* CuPd2Sb in No. 71: PET-OMat-S (machine-learned potential) (remark: doubtful) shear modulus (Hill average) 25.27 GPa, Young's modulus (Hill average) 71.26 GPa, highest zone-centre vibration of the computed cell 166.5 cm⁻¹, Poisson's ratio (Hill average) 0.410, longitudinal speed of sound in a polycrystal 4.019 km/s, transverse speed of sound in a polycrystal 1.572 km/s
* CO2 in No. 64, at 0.5 GPa: optB86b-vdW volume 13.5 Å³/atom [expt.: CO2 (Pa-3) at ambient pressure: volume = 14.82 Å³/atom (150 K, diffraction)]
* GaCu2Ni3 in No. 65, +1% uniaxial strain along [001]: DFT (LDA) density of states within about 0.2 eV of the Fermi level 0.580 states/eV per atom
* Ag2InBS4 in I-4: AM05 (remark: doubtful: it includes the strain energy of another functional's geometry) formation energy -0.30 eV/atom
* Te2BiAsCl2 in Cm: rVV10 shear modulus (Hill average) 14.39 GPa, Young's modulus (Hill average) 36.88 GPa, Poisson's ratio (Hill average) 0.282
* HfWN in P4/nmm: BEEF-vdW bulk modulus 268 GPa
* Sn2NbS3Se3 in No. 146, at 6 GPa: DFT (LDA) (remark: doubtful: the average over energy may be far from the value at the Fermi level itself, and can even change the other way) density of states within about 0.2 eV of the Fermi level 0.242 states/eV per atom
* NiCo3Mn4 in No. 38: PET-OMat-S (machine-learned potential) shear modulus (Hill average) 71.68 GPa, Young's modulus (Hill average) 187.5 GPa, Poisson's ratio (Hill average) 0.308, longitudinal speed of sound in a polycrystal 5.387 km/s, transverse speed of sound in a polycrystal 2.840 km/s, elastic Debye temperature 429.9 K
* Sr4As2ClBr in No. 1: MACE-MPA-0 (machine-learned potential) formation energy -1.69 eV/atom
* CuScO3 in No. 167: SevenNet-0 (machine-learned potential) formation energy -1.85 eV/atom
* 2H delafossite AlCuO2, +2.4% uniaxial strain along [11-20]: PBEsol+DMFT largest lasting moment of a d shell in the paramagnet 0.000 μB, largest instantaneous moment of a d shell 0.362 μB
* Nb7BaO9 in No. 123: optB88-vdW density of states within about 0.4 eV of the Fermi level 0.288 states/eV per atom